Simulation summary

Sc4AgZn (space group P4/mmm) was studied in r2SCAN, where its intrinsic resistivity at 300 K equals 95.7 μΩ·cm.
HfTaAlC (space group P-6m2) was studied in PBEsol, where its formation enthalpy equals -0.67 eV atom⁻¹.
Within r2SCAN, NiAs-type MgSe (space group P63/mmc) is found to have a lowest optical phonon frequency at Γ (imaginary shown as negative) of 126.1 cm^-1, an isotropic average of the lattice thermal conductivity tensor at 300 K of 4.981 W/(m·K), a κ_ph(300 K) perpendicular to the c axis of 4.363 W/(m·K), a c-axis phonon thermal conductivity κ_ph at T = 300 K of 6.216 W/(m·K) and a κ_l,avg (300 K, no isotope scattering) of 5.151 W/(m·K).
Within HSE06, Rb2CdF2I2 (space group I4/mmm) is found to have a calculated bandgap of 3.69 eV.
Within r2SCAN, orthorhombic ZnGeN2 (space group Pna21) is found to have a unit cell dimension a of 5.447 angstrom, a b lattice parameter of 6.425 angstrom, a unit-cell parameter c of 5.188 angstrom, a density of 6.074 g/cc, a mean nearest-neighbour distance of 1.898 angstrom and a shortest bond length from Zn to its first coordination sphere of 2.026 angstrom. Experimentally, it has a = 6.44, b = 5.467, c = 5.191 Å (ordered orthorhombic, wurtzite-derived, Pna21 setting, x-ray diffraction, on the paper's own axes).
Within r2SCAN, HgZn3S4 (space group Cm) (at 1.5 GPa) (remark: without LO-TO splitting) is found to have a highest optical phonon frequency at Γ of 342 cm^-1.
Pb2Cd2S3Te (space group Cm) (+1.6% uniaxial strain along [010]) was studied in PBE0, where its calculated minimum direct band gap equals 2.349 eV.
CaPtAs (space group P-6m2) was studied in BLYP, where its mean density of states in a window of roughly ±0.2 eV centred on E_F equals 0.463 states/eV per atom.
Within PBEsol, TaNiGa (space group I4mm) is found to have an intrinsic resistivity at 300 K of 15.5 μΩ·cm.
Li2SiS3 (space group Cc) was studied in HSE06, where its frequency of the highest optical mode at Γ in the computed cell equals 600.7 cm^-1.
RaIn2Br6 (space group R3) was studied in rVV10, where its elastic constant C33 equals 19.66 GPa, its elastic constant C44 equals 4.93 GPa and its VRH Poisson's ratio equals 0.364.
Within GFN1-xTB (tight binding), 2H-WS2 (+2.25% uniaxial strain along [11-20], other dimensions held) is found to have an energy difference ΔE with respect to the unstrained lattice of 5.189 meV per atom and a uniaxial stress (tension positive) of 4.200 GPa.
V6Ga2C (space group Immm) was studied in PBEsol (remark: doubtful: the cell's symmetry or starting geometry may have kept it from a lower structure), where its mean density of states in a window of roughly ±0.2 eV centred on E_F equals 0.830 states/eV per atom.
Within rev-vdW-DF2, K2NiF4-type Ba2SnO4 (+1.6% biaxial strain in the (001) plane, other dimensions held) is found to have an energy difference ΔE with respect to the unstrained lattice of 5.644 meV per atom and a mean in-plane stress σ_∥ (positive = tensile) of 3.555 GPa.
Ba2Lu2O5 (space group P4/mmm) (-3% biaxial strain in the (001) plane) was studied in r2SCAN+D4 (remark: without LO-TO splitting), where its highest optical phonon frequency at Γ equals 703 cm^-1.
Pb2MgSn2S5 (space group R-3m) was studied in PBEsol (remark: without LO-TO splitting), where its highest optical phonon frequency at Γ equals 271 cm^-1.
Within PET-OMat-S (machine-learned potential), AlB3P2As2 (space group P3m1) (+2% biaxial strain in the (0001) plane) is found to have an energy difference ΔE with respect to the unstrained lattice of 7.192 meV per atom and a mean in-plane stress σ_∥ (positive = tensile) of 3.697 GPa.
B-Ta2O5 (at 6 GPa) was studied in optB86b-vdW, where its calculated minimum direct band gap equals 3.548 eV. When Ta2O5 (Amm2) at ambient pressure is measured, the band gap is 4.0 eV (powder, diffuse reflectance).
LaYO3 (space group R-3) was studied in PBEsol, where its atomic volume equals 15.7 Å³ per atom.
Within PBEsol, AgBC4N4 (space group P-43m) (+0.75% uniaxial strain along [111]) is found to have an atomic volume of 18.4 Å³ per atom.
Pt8Cu (space group I4/mmm) was studied in vdW-DF3-opt1, where its mean density of states in a window of roughly ±0.2 eV centred on E_F equals 1.295 states/eV per atom.
Al4N2AsSb (space group Pmm2) was studied in HSE06, where its mean density of states in a window of roughly ±0.2 eV centred on E_F equals 0.136 states/eV per atom.
Within HSE06, Ga2S2Se (space group Cc) (-1% biaxial strain in the (001) plane) is found to have a unit cell dimension a of 11.34 angstrom, a b lattice parameter of 6.616 angstrom, a unit-cell parameter c of 7.230 angstrom, a density of 4.033 g/cc, a mean nearest-neighbour distance of 2.274 angstrom and a shortest bond length from Ga to its first coordination sphere of 2.205 angstrom.
Within LDA, SrCO3 (space group Imm2) is found to have a calculated minimum direct band gap of 4.936 eV.
Within r2SCAN, ScPb2TaO6 (space group Amm2) (remark: doubtful) is found to have a CBM effective mass of 0.83 mₑ.
Within PBEsol, BaSrBi2S5 (space group Cm) is found to have an average high-frequency dielectric constant of 9.723 and a long-wavelength index of refraction (isotropic average) of 3.118.
Within SevenNet-0 (machine-learned potential), NaAgPtH6 (space group P312) (remark: without LO-TO splitting) is found to have a highest optical phonon frequency at Γ of 2154 cm^-1.
Hf2VMo2 (space group R-3m) was studied in vdW-DF3-opt2, where its mean density of states in a window of roughly ±0.2 eV centred on E_F equals 1.116 states/eV per atom.
La2Br4ICl (space group Amm2) (at 4 GPa) was studied in r2SCAN+D4, where its atomic volume equals 28.3 Å³ per atom.
HfTiSn2C4 (space group P3m1) was studied in r2SCAN, where its lowest optical phonon frequency at Γ (imaginary shown as negative) equals 65.28 cm^-1.
Within PBEsol, MgCd2SbClI2 (space group Pm) (remark: without LO-TO splitting) is found to have a highest optical phonon frequency at Γ of 277 cm^-1.
BaSrHf2O6 (space group R3) (+0.75% shear strain between [0001] and [11-20]) was studied in PBEsol (remark: without LO-TO splitting), where its highest optical phonon frequency at Γ equals 663 cm^-1.